Simulation summary

formula & symmetry & case & theory & remark & result & experimental value \\
\hline
B2 GaCo & Pm-3m & in the unit cell of CoAl & r2SCAN & - & theoretical bandgap 0.0 eV & - \\
CdCsH$_3$ & Pm-3m & - & PBEsol & - & B$_0$ 40 GPa & - \\
MoTiSi & I4$_1$md & - & LDA & - & volume 15 Å³/atom & - \\
antifluorite Rb2S & Fm-3m & -0.8% biaxial strain in the (001) plane & GW (G0W0 from PBE) & - & theoretical bandgap 3.6 eV & - \\
Zn2SSe & P3m1 & -1% biaxial strain in the (0001) plane & PBEsol & - & Voigt–Reuss–Hill shear modulus 30.72 GPa; E$_{Hill}$ 81.20 GPa; elastic constant C$_{11}$ 119.7 GPa; elastic constant C$_{12}$ 59.09 GPa; elastic constant C$_{13}$ 45.54 GPa & - \\
HfSiSe$_4$ & I4$_1$/amd & - & PBE0@PBE & - & theoretical bandgap 2.3 eV & - \\
D022 Al$_3$Nb & I4/mmm & - & r2SCAN & - & mean density of states in a window of roughly ±0.2 eV centred on E$_F$ 0.116 states/eV per atom; orientation-averaged ρλ product 79.47 10⁻¹⁶ Ω m²; bulk resistivity × MFP, basal plane 84.71 10⁻¹⁶ Ω m² & - \\
TiTaC & R3m & - & LAK & - & mean density of states in a window of roughly ±0.2 eV centred on E$_F$ 0.632 states/eV per atom; average v$_F$ 3.905 10⁵ m/s & - \\
TiPbO$_3$ & P4mm & (001) in-plane biaxial strain of +0.75% & PBEsol & - & B$_0$ 93 GPa & unstrained TiPbO3 (tetragonal perovskite, P4mm): bulk modulus 85.7 GPa (X-ray diffraction) \\
NaRb$_3$Br$_4$ & Pm-3m & - & r2SCAN+D3(BJ) & doubtful: it includes the strain energy of another functional's geometry & formation energy from the elements -2.0 eV per atom & - \\
α-Ti & P6$_3$/mmc & (0001) in-plane biaxial strain of -2.4% & SevenNet-l3i5 (machine-learned potential) & - & min. optical phonon freq. at Γ (imag. as negative) 85.38 cm⁻¹ & - \\
B1 SrTe & - & pressure: 0.5 GPa & HSE06 & - & theoretical min. direct gap 3.201 eV & SrTe (Fm-3m) at ambient pressure: smallest direct gap 3.6 eV (optical spectroscopy) \\
BAlN2 & P-4m2 & - & PBEsol & - & elastic constant C$_{33}$ 516.0 GPa; elastic constant C$_{44}$ 212.3 GPa; Poisson's ratio ν$_H$ in the Hill approximation 0.228; empirical-model Hv 26.93 GPa; polycrystalline longitudinal sound velocity 12.22 km s⁻¹; aggregate shear-wave velocity V$_S$ 7.256 km s⁻¹ & - \\
antifluorite Na2S & Fm-3m & - & PBEsol & - & volume 23 Å³/atom & volume 23.39 Å³/atom (diffraction) \\
bcc Li & - & (001) in-plane biaxial strain of -0.8% & MEAM (force field) & - & volume 22 Å³/atom & unstrained Li (Im-3m): volume 21.63 Å³/atom (293 K, diffraction) \\
wurtzite SiC & - & (10-10) in-plane biaxial strain of -1.5% & PBEsol & - & volume 10 Å³/atom & unstrained SiC (P63mc): volume 10.34 Å³/atom (diffraction) \\
CsCl-type RuSi & Pm-3m & - & PBE & - & volume 13 Å³/atom & - \\
NbTaN$_2$ & P4/mmm & - & r2SCAN & - & mean density of states in a window of roughly ±0.2 eV centred on E$_F$ 0.454 states/eV per atom; ħω_p (directional average) 10.21 eV; free-carrier plasma energy in the ab plane 10.40 eV; bare c-axis plasma frequency ω$_p$,c 9.801 eV; orientation-averaged ρλ product 4.854 10⁻¹⁶ Ω m²; bulk resistivity × MFP, basal plane 4.713 10⁻¹⁶ Ω m² & - \\
half-Heusler ZrCoSb & F-43m & - & LDA & - & theoretical min. direct gap 1.782 eV & - \\
LiKSe & P4/nmm & (110) in-plane biaxial strain of +0.75% & PET-MAD-S 1.6 (machine-learned potential) & - & lattice thermal conductivity at 300 K, averaged over x, y and z 3.440 W/(m K); κ$_{ph}$(300 K) perpendicular to the c axis 4.153 W/(m K); c-axis lattice thermal conductivity at 300 K 2.015 W/(m K); lattice thermal conductivity (κ$_{xx}$ + κ$_{yy}$ + κ$_{zz}$)/3 at 300 K with one isotope per element 3.574 W/(m K) & - \\
rocksalt BaSe & - & - & TPSS & - & theoretical min. direct gap 2.306 eV & smallest direct gap 3.66 eV (NaCl type, single crystal, 2 K, direct gap at X point) \\
Al$_2$InSb$_3$ & I-4m2 & - & PBE & - & harmonic mean of the directional hole effective masses 0.100 m_0 & - \\
alpha-Zr$_2$N$_2$S & - & - & PBEsol & - & B$_0$ 170 GPa & - \\
PtAg & R-3m & on the lattice of PtCu & revPBE & - & theoretical bandgap 0.0 eV & - \\